DFT results

Compound  Symmetry  Case  Functional  Remark  Result  measured
Fe3CoPtNi  P4mm  (001)-plane biaxial strain: +1%, cell clamped out of plane  SevenNet-l3i5 (machine-learned potential)  -  energy relative to the unstrained cell 1.871 meV/atom; mean in-plane stress, positive in tension 2.322 GPa  -
Tb2Cr6Fe6Ni5  R-3m  -  GGA-PBE  -  formation energy 0.07 eV per atom  -
ordered Ge1.5Si1.5N4  Pm  at p = 6 GPa  GGA-PBEsol  -  volume 11.1 Å³ per atom  -
W3MoSe8  Pmm2  -  PBE+D3(BJ)  -  formation energy -0.59 eV per atom  -
VO2  I4/m  -  LDA+U  -  calculated band gap 0.00 eV  VO2 (monoclinic): band gap 0.7 eV (semiconducting phase below 67 C)
ordered PdSe0.5Te0.5  P-6m2  ε_biax = +2% in the (11-20) plane  GGA-PBE  -  strain normal to the (11-20) plane -2.948 %  -
In5Cl9  R-3c  ε_biax = -1.2% in the (0001) plane  GGA-PBEsol  -  volume 26.4 Å³ per atom  unstrained In5Cl9 (R-3c): volume 28.01 Å³/atom (diffraction)
K5AgTe3  P-62m  -  GGA-PBEsol  doubtful  hole mass (harmonic mean over directions) 3.357 m_e  -
SiSH2  P4/mmm  -  SCAN  -  volume 12.1 Å³ per atom  -
Mg2Al5  I4/mmm  -  GGA-PBEsol  -  density of states within about 0.2 eV of the Fermi level 0.393 states/eV per atom  -
ordered MnGa0.75Al0.25  Pmmm  -  RPBE  -  density of states within about 0.2 eV of the Fermi level 0.516 states/eV per atom; spin polarisation near the Fermi level -40.19 %; largest spin moment on one atom 2.648 μB  -
ditantalum nitride  P-3m1  -  r²SCAN  -  lowest optical phonon at the zone centre (negative if imaginary) 95.41 cm⁻¹  -